* AlAgSi (space group P4/nmm, No. 129): PET-OMAD-S (machine-learned potential) E_form 0.1 eV/atom
* rock-salt TiN (space group Fm-3m): PET-OMat-S (machine-learned potential) E_form -1.8 eV/atom; vs lab value: formation enthalpy -336.6 kJ/mol (NaCl type)
* ZnSnSe2 (space group P-4m2, No. 115): DFT-LDA E_form -0.3 eV/atom
* ZnCaO2 (space group I4_1/amd, No. 141): DFT-LDA (remark: doubtful: it includes the strain energy of another functional's geometry) E_form -2.4 eV/atom
* Ga2AgTi (space group P4/mmm, No. 123): PET-OMAD-S (machine-learned potential) E_form -0.3 eV/atom
* CuCaS2 (space group P4/mmm, No. 123): SevenNet-l3i5 (machine-learned potential) E_form -1.0 eV/atom
* CuTi (space group Pmma, No. 51): DFT-LDA E_form -0.1 eV/atom; vs lab value: CuTi (P4/nmm): formation enthalpy -19.2 kJ/mol (powder, high-temperature calorimetry)
* L11 AgPt: r2SCAN meta-GGA E_form -0.1 eV/atom